Within EAM (force field), Fe2PtNi (Cmmm) ((010)-plane biaxial strain: -1.5%) is found to have a volume of 11.7 Å³/atom. La3Ag3Si2Ge (P-6) was studied in r²SCAN, where its volume equals 23.1 Å³/atom. Within DFT-LDA, rutile TiO2 is found to have a volume of 10.1 Å³/atom. When TiO2 (P42/mnm) is measured, the volume is 10.41 Å³/atom (diffraction). Within DFT-LDA, GeSi3O8 (Cmmm) is found to have a volume of 8.1 Å³/atom. Si2GeSn (P3m1) (+0.75% uniaxial strain along [11-20]) was studied in DFT-LDA, where its volume equals 23.6 Å³/atom. Within spline MEAM (force field), Si-XII (remark: doubtful: this method may have relaxed the cell to another structure than the given one) is found to have a volume of 17.2 Å³/atom. Measurements on Si (Fd-3m) find a volume of 20.02 Å³/atom (298 K, diffraction). Within GGA-PBEsol, Au2PdSn (P-6m2) is found to have a volume of 20.2 Å³/atom. Within GGA-PBEsol, ordered InGa0.5Al0.5S3 (P-6m2) is found to have a volume of 20.7 Å³/atom.